According to DFT-PBEsol, Ti3Co3Ge2Si [P-6] (+2% biaxial strain in the (0001) plane) has an out-of-plane strain ε⊥ for the (0001) orientation of -2.087 %.
At the DFT (LDA) level, ordered Ge0.25Sn0.75 [C2/m] (at 2 GPa) shows a density of states within about 0.2 eV of the Fermi energy of 0.077 states/eV per atom.
According to DFT-r2SCAN, dyscrasite (Ag3Sb) [Pmm2] has a maximum first-shell Sb–neighbour separation r_max of 3.189 angstrom.
According to PET-OMat-S (machine-learned potential), monoclinic HfO2 [P21/c] (-2% biaxial strain in the (001) plane) has a V/N of 11.4 Å^3/atom. Measurements on unstrained HfO2 (P21/c) find a volume of 11.53 Å³/atom (diffraction).